Simulation summary

| Formula | Space group | Method | Volume [Å³/atom] | expt. |
|---|---|---|---|---|
| Mn2VSe3 | R3m | DFT-r2SCAN | 19.5 | - |
| MnCo2NiC | P4/mmm | DFT-r2SCAN | 10.7 | - |
| Ra5SrO(O2)5 | P4/mmm | r2SCAN+rVV10 | 17.8 | - |
| La2YMn3O9 | Pnma | r2SCAN+U | 12.1 | - |
| Au4Br3Cl | Imm2 | r2SCAN+D4 | 27.4 | - |
| Pd2Be5B | R3m | DFT-r2SCAN | 9.6 | - |
| CsMnCl2F | R3m | r2SCAN+rVV10 | 24.9 | - |
| LiBF4 | P4/n | r2SCAN+rVV10 | 12.0 | LiBF4 (P3121): volume 12.67 Å³/atom (200 K, diffraction) |